According to SCAN+rVV10, ZrS2 (P63mc) (+1% biaxial strain in the (0001) plane, other dimensions held) has a harmonic mean of the directional hole effective masses of 0.879 m_e, a total energy per atom referenced to zero strain of 2.278 meV atom⁻¹ and a half-trace of the in-plane stress tensor (compression negative) of 1.658 GPa. At the HSE06 level, Ti₂IrSi₂ (P4/mbm) shows a K0 of 204 GPa. At the HSE06 level, Ca₂H₃Br (P-3m1) (+1.6% strain along the [0001] axis, no transverse cell relaxation) shows a theoretical bandgap energy of 2.50 eV. According to WC, Li₃SeH (Pm-3m) has a theoretical bandgap energy of 3.44 eV. At the TPSSh level, ordered Mg₀.₂₅Cd₀.₇₅S₀.₅Se₀.₅ (R3m) shows a theoretical min. direct gap of 1.215 eV. According to r²SCAN, gamma-CuTi-type TiAg (uniaxial [110] strain of -1.6%) has a theoretical bandgap energy of 0.00 eV. According to HSE06, Pt2Mo-type VNi2 (Immm) has a theoretical bandgap energy of 0.00 eV. At the RPA@r²SCAN level, Au₂AlBO₄ (I-4) shows an enthalpy of formation of -1.53 eV atom⁻¹. In experiments on CH6BF4N3 (R3m) at ambient pressure, the optical gap is 6.42 eV (UV transmission cut-off edge). According to HISS, CH₆BF₄N₃ (R3m) (at 2 gigapascals) has a theoretical min. direct gap of 8.279 eV and a harmonic mean of the directional hole effective masses of 3.151 m_e. At the RPA@r²SCAN level, TaMoAsSb (Imm2) shows an enthalpy of formation of -0.15 eV atom⁻¹. At the MS1 level, Hf₄BP₃ (Pm-3m) shows a mean atomic volume of 16.8 Å^3/atom. Experiment gives S (native sulfur, Fddd) at ambient pressure a band gap of 2.6 eV (approximate). According to AK13, rhombohedral S (at 8 gigapascals) has a theoretical bandgap energy of 2.35 eV. At the LDA level, AgCdSeF (P4/nmm) (remark: doubtful: it includes the strain energy of another functional's geometry) shows an enthalpy of formation of -0.89 eV atom⁻¹. At the HSE06 level, InGa3Sb2As2 (P3m1) (remark: doubtful: it includes the strain energy of another functional's geometry) shows an enthalpy of formation of -0.26 eV atom⁻¹. According to HSE06, WSnS2Se2 (P-3m1) has a density of states within about 0.2 eV of the Fermi energy of 0.166 states/eV per atom. According to HSE06, HfMo₆P₄ (P-6m2) (at 6 gigapascals) has a mean atomic volume of 14.2 Å^3/atom. At the HSEsol level, La₂NiZrO₆ (R-3) (remark: not the ground state) shows a net magnetic moment μ of 0.20 Bohr magnetons per atom. At the r²SCAN level, Ag₅PdAl (P1) (at 16 gigapascals) shows an a-axis lattice constant of 4.708 Å, a b-axis length of 4.819 Å, a unit-cell edge length c of 4.828 Å, a mass density of 10.70 g/cm³, an average nearest-neighbor distance of 2.689 Å and a shortest center-to-vertex distance in the Pd coordination polyhedron of 2.648 Å. At the r²SCAN level, Ba₆Zn₂HgIn₃ (Immm) (applied [010]–[100] shear of +2.25%) shows a density of states within about 0.4 eV of the Fermi energy of 0.738 states/eV per atom, a total energy per atom referenced to zero strain of 1.103 meV atom⁻¹ and a τ_shear of 0.429 GPa. In experiments on C2H3N5O2 (P212121), the volume is 9.82 Å³/atom (293 K, diffraction). At the LDA level, C2H3N5O2 (P212121) shows a mean atomic volume of 8.8 Å^3/atom. In experiments on BiFeO3 (R3c), the ordered moment is 3.75 μB (for Fe). At the r²SCAN level, BiFeO₃ (R3m) shows a largest single-site spin moment (m_max) of 4.152 Bohr magnetons. According to HSE06, SrAgAl3Ga3 (P4mm) (-1.5% biaxial strain in the (100) plane) has a theoretical bandgap energy of 0.00 eV. According to HSE06, Y₄AuAsSe₂ (P2/m) (uniaxial [010] strain of +1.6%) has a density of states within about 0.2 eV of the Fermi energy of 0.401 states/eV per atom. According to r²SCAN+D3(BJ), YOBr (R-3m) has an elastic stiffness constant C13 of 13.45 GPa, an elastic stiffness constant C33 of 41.45 GPa, an elastic stiffness constant C44 of 8.53 GPa and a νH of 0.282. At the PBEsol level, Ti₃MoSi₂ (Fmm2) shows a density of states within about 0.2 eV of the Fermi energy of 0.762 states/eV per atom. According to GW (G0W0@HSE06), Cs₂KYBr₆ (Fm-3m) has a theoretical min. direct gap of 6.964 eV. At the MACE-MPA-0 (machine-learned potential) level, Ba2FeBiO6 (Fm-3m) (remark: not the ground state; without LO-TO splitting) shows a maximum zone-center phonon frequency (no LO-TO splitting) of 613 1/cm. According to HSE06, RbNaZnTe₂ (C2/c) has an enthalpy of formation of -0.92 eV atom⁻¹. According to PET-OMat-S (machine-learned potential), V₄Fe₅Ga (P4/mmm) has a Voigt–Reuss–Hill shear modulus of 66.12 GPa, a Hill-averaged Young's modulus of 177.0 GPa, an elastic stiffness constant C11 of 239.5 GPa, an elastic stiffness constant C12 of 158.3 GPa, an elastic stiffness constant C13 of 149.2 GPa and an elastic stiffness constant C33 of 249.4 GPa. According to HSEsol, KCuIn₂Se₄ (I-42m) has a theoretical bandgap energy of 0.68 eV. According to BLYP+SOC, L12 PtNi₃ (NSP calculation) (remark: doubtful: it includes the strain energy of another functional's geometry) has a ΔE relative to the ferromagnetic (FM) start of 34.08 meV per Ni atom. According to r²SCAN, Pt₃In₂ (P6₃/mmc) (-3% strain along the [1-100] axis, no transverse cell relaxation) has an average nearest-neighbor distance of 2.729 Å, a shortest center-to-vertex distance in the In coordination polyhedron of 2.723 Å and a distance from indium to the furthest atom in its first coordination sphere of 2.909 Å.